Simulation summary

Calculations on Cu<sub>2</sub>O<sub>3</sub>Sr (Cmmm) (ε<sub>biax</sub> = -1.2% in the (010) plane) with PBEsol yield a near-Fermi-level density of states (DOS, window half-width ≈ 0.2 eV) of 0.317 states/eV per atom, a strain energy of 2.608 meV per atom and a half-trace of the in-plane stress tensor (compression negative) of -2.142 GPa. With PBE+D3(BJ), we obtain for BiSb3Te6 (R3m) a cell volume per atom of 32.0 Å³ per atom. Calculations on ordered Hf<sub>0.25</sub>Zr<sub>0.75</sub>N (P-6m2) with PBEsol yield a cell volume per atom of 11.7 Å³ per atom. With PBEsol+D3(BJ), we obtain for InAl2BP4 (P3m1) (+1.5% uniaxial strain along [0001]) (remark: without LO-TO splitting) a highest-frequency Γ mode without LO–TO splitting of 679 1/cm. With MACE-MPA-0 (machine-learned potential), we obtain for bismuth ferrite (R3m) (at 8 gigapascals) a cell volume per atom of 12.5 Å³ per atom. When BiFeO3 (R3c) at ambient pressure is measured, the volume is 12.40 Å³/atom (10 K, diffraction). With PBE+D3(BJ), we obtain for CdI2-type platinum diselenide a ρ of 9.876 g/cc, a ⟨d<sub>NN</sub>⟩ of 2.526 Å, a cell length a of 3.772 Å, a cell length c of 4.819 Å and an average of the 6 shortest interatomic distances from the Pt site of 2.526 Å. In the lab, it shows a density of 9.53 g/cm³ and a = 3.724, c = 5.062 Å (trigonal, C6). Calculations on t-tellurium (ε<sub>biax</sub> = +1% in the (10-10) plane) with PBE+D3(BJ) yield a wavenumber of the lowest-lying optical phonon at the Brillouin zone centre (negative if imaginary) of 78.25 1/cm. With PBE+U, we obtain for GdRhB2 (Pnma) a total magnetic moment per atom of 1.75 μB/atom. With rSCAN, we obtain for hexagonal close-packed niobium a near-Fermi-level density of states (DOS, window half-width ≈ 0.2 eV) of 1.332 states/eV per atom. Calculations on O<sub>6</sub>PbSnTi<sub>2</sub> (P4/mmm) with PBE yield a m<sub>h</sub>* (harmonic average over directions) of 0.420 m_e. With PBEsol, we obtain for ordered TiPtGe<sub>0.5</sub>Si<sub>0.5</sub> (R3m) a m<sub>e</sub>* of 0.54 m_e. Calculations on cubic magnesium germanide with PBEsol yield a wavenumber of the lowest-lying optical phonon at the Brillouin zone centre (negative if imaginary) of 215.8 1/cm.